Computed values

| formula | space group | system | theory | result | experiment |
|---|---|---|---|---|---|
| Ba2ZrTiO6 | P4/mmm | - | GGA-PBE | cell length a 5.823 Å; unit-cell edge length c 4.154 Å; density 6.009 g/cm^3; mean nearest-neighbour (NN) spacing 2.203 Å | - |
| Zr2NbRu3Si3 | Amm2 | -1% uniaxial strain along [010] | GGA-PBEsol | cell length a 3.697 Å; b-axis lattice constant 11.11 Å; unit-cell edge length c 6.634 Å; density 8.079 g/cm^3; mean nearest-neighbour (NN) spacing 2.536 Å; shortest Zr nearest-neighbour distance 2.722 Å | - |
| BeZn3S4 | P3m1 | - | r2SCAN meta-GGA | cell length a 3.714 Å; unit-cell edge length c 12.26 Å; density 3.781 g/cm^3; mean nearest-neighbour (NN) spacing 2.247 Å; shortest Be nearest-neighbour distance 2.102 Å; maximum distance from Be to its first-shell neighbors 2.236 Å | - |
| CuAu-type In0.5Ga0.5As | - | -1.5% uniaxial strain along [110] | GGA-PBE | cell length a 4.196 Å; unit-cell edge length c 6.021 Å; density 5.239 g/cm^3; mean nearest-neighbour (NN) spacing 2.552 Å; shortest In nearest-neighbour distance 2.647 Å; maximum distance from In to its first-shell neighbors 2.647 Å | - |
| Ni6InAs | P4/mmm | -1% biaxial strain in the (001) plane | GGA-PBE | cell length a 3.635 Å; unit-cell edge length c 7.390 Å; density 9.216 g/cm^3; mean nearest-neighbour (NN) spacing 2.526 Å; shortest In nearest-neighbour distance 2.570 Å; maximum distance from In to its first-shell neighbors 2.674 Å | - |
| Ga6AlSb7 | R3m | +1.6% uniaxial strain along [0001] | GGA-PBE | cell length a 4.386 Å; unit-cell edge length c 76.51 Å; density 5.071 g/cm^3; mean nearest-neighbour (NN) spacing 2.696 Å; shortest Sb nearest-neighbour distance 2.695 Å; maximum distance from Sb to its first-shell neighbors 2.726 Å | - |
| CuGaW2O8 | P2 | -2.4% uniaxial strain along [001] | r2SCAN meta-GGA | cell length a 4.647 Å; b-axis lattice constant 5.701 Å; unit-cell edge length c 4.807 Å; density 8.201 g/cm^3; mean nearest-neighbour (NN) spacing 1.872 Å; shortest Cu nearest-neighbour distance 2.043 Å | - |
| TaSbO5 | I4mm | at 8 GPa | r2SCAN meta-GGA | cell length a 5.259 Å; unit-cell edge length c 8.794 Å; density 5.226 g/cm^3; mean nearest-neighbour (NN) spacing 1.864 Å; shortest Sb nearest-neighbour distance 1.878 Å; maximum distance from Sb to its first-shell neighbors 1.884 Å | - |
| orthorhombic MgSiN2 | Pna21 | +1.2% biaxial strain in the (010) plane | GGA-PBEsol | cell length a 5.339 Å; b-axis lattice constant 6.407 Å; unit-cell edge length c 5.054 Å; density 3.089 g/cm^3; mean nearest-neighbour (NN) spacing 1.832 Å; shortest Si nearest-neighbour distance 1.742 Å | MgSiN2 (Pna21): a = 5.271, b = 6.469, c = 4.984 Å (10 K, time-of-flight neutron powder diffraction, on the paper's own axes); unstrained MgSiN2 (Pna21): density 3.12 g/cm³ (X-ray density, X-ray powder diffraction) |
| TiTaW | Imma | -3.6% uniaxial strain along [001] | GGA-PBEsol | cell length a 5.212 Å; b-axis lattice constant 5.343 Å; unit-cell edge length c 7.098 Å; density 13.87 g/cm^3; mean nearest-neighbour (NN) spacing 2.703 Å; shortest Ta nearest-neighbour distance 2.960 Å | - |
| anti-CdI2-type dititanium oxide | - | - | GGA-PBE | cell length a 2.980 Å; unit-cell edge length c 4.808 Å; density 5.019 g/cm^3; mean nearest-neighbour (NN) spacing 2.146 Å | a = 2.96 Å (anti-CdI2 type, 298 K), density 5 g/cm³ (hexagonal, X-ray density) |
| Si4Ge3C | P-43m | - | GGA-PBE | cell length a 5.300 Å; density 3.818 g/cm^3; mean nearest-neighbour (NN) spacing 2.169 Å | - |
| Na4Li2FeO4 | P42/nmc | - | PBE+U | cell length a 7.251 Å; unit-cell edge length c 5.124 Å | - |
| PbSiCSn | R3m | at 3 GPa | rev-vdW-DF2 | cell length a 3.274 Å; unit-cell edge length c 51.60 Å; density 7.613 g/cm^3; mean nearest-neighbour (NN) spacing 2.361 Å; shortest Si nearest-neighbour distance 1.827 Å; maximum distance from Si to its first-shell neighbors 1.971 Å | - |
| Pb2ZrSnO6 | I4/m | at 4 GPa | GGA-PBEsol | cell length a 5.698 Å; unit-cell edge length c 8.247 Å; density 8.936 g/cm^3; mean nearest-neighbour (NN) spacing 2.162 Å; shortest O nearest-neighbour distance 2.048 Å; maximum distance from O to its first-shell neighbors 2.070 Å | - |
| Ba2ZrPbO6 | P4/mmm | +3% uniaxial strain along [001] | GGA-PBEsol | cell length a 4.208 Å; unit-cell edge length c 8.676 Å; density 7.233 g/cm^3; mean nearest-neighbour (NN) spacing 2.279 Å; shortest O nearest-neighbour distance 2.104 Å; maximum distance from O to its first-shell neighbors 2.230 Å | - |
| FeMnNi | Fmm2 | -1% uniaxial strain along [100] | GGA-PBE | cell length a 3.461 Å; b-axis lattice constant 3.584 Å; unit-cell edge length c 10.66 Å; density 8.514 g/cm^3; mean nearest-neighbour (NN) spacing 2.462 Å; shortest Fe nearest-neighbour distance 2.448 Å | - |
| Sn3Ge2C9 | R3m | at 1 GPa | rev-vdW-DF2 | cell length a 3.002 Å; unit-cell edge length c 63.93 Å; density 6.086 g/cm^3; mean nearest-neighbour (NN) spacing 1.816 Å; shortest Ge nearest-neighbour distance 1.891 Å; maximum distance from Ge to its first-shell neighbors 1.986 Å | - |
| Sr2SeSO2 | Cc | +2% biaxial strain in the (001) plane | GGA-PBEsol | cell length a 15.38 Å; b-axis lattice constant 8.424 Å; unit-cell edge length c 9.671 Å; density 4.122 g/cm^3; mean nearest-neighbour (NN) spacing 2.024 Å; shortest S nearest-neighbour distance 1.707 Å | - |
| rock salt tantalum carbide | - | +2% uniaxial strain along [111] | GGA-PBE | cell length a 4.491 Å; density 14.16 g/cm^3; mean nearest-neighbour (NN) spacing 2.245 Å; shortest Ta nearest-neighbour distance 2.245 Å; maximum distance from Ta to its first-shell neighbors 2.245 Å; ⟨ε⊥⟩ -0.552 % | unstrained TaC (Fm-3m): a = 4.45 Å; unstrained TaC (face-centred cubic, Fm-3m): density 14.3 g/cm³ |
| lanthanum tantalate | P-4m2 | at 4 GPa | GGA-PBEsol | cell length a 3.583 Å; unit-cell edge length c 5.622 Å; density 8.829 g/cm^3; mean nearest-neighbour (NN) spacing 2.154 Å; mean La-site bond distance (CN = 4) 2.280 Å | - |
| NiPd | Pm-3m | at 1.5 GPa | GGA-PBEsol | cell length a 2.927 Å; density 10.93 g/cm^3; mean nearest-neighbour (NN) spacing 2.535 Å; mean Pd-site bond distance (CN = 8) 2.535 Å | - |
| hexagonal WO3 | P6/mmm | at 5 GPa | GGA-PBEsol | cell length a 7.309 Å; unit-cell edge length c 3.768 Å; density 6.625 g/cm^3; mean nearest-neighbour (NN) spacing 1.885 Å; shortest O nearest-neighbour distance 1.884 Å; maximum distance from O to its first-shell neighbors 1.887 Å | WO3 (P6/mmm) at ambient pressure: a = 7.298, c = 3.899 Å (powder, diffraction); WO3 (monoclinic, P21/c) at ambient pressure: density 7.2 g/cm³ |
| Ta3NiSi4 | Pm | - | GGA-PBEsol | cell length a 4.895 Å; b-axis lattice constant 3.744 Å; unit-cell edge length c 6.382 Å; density 10.30 g/cm^3; mean nearest-neighbour (NN) spacing 2.402 Å; ∠(a, c) of the conventional cell 100.1 degrees | - |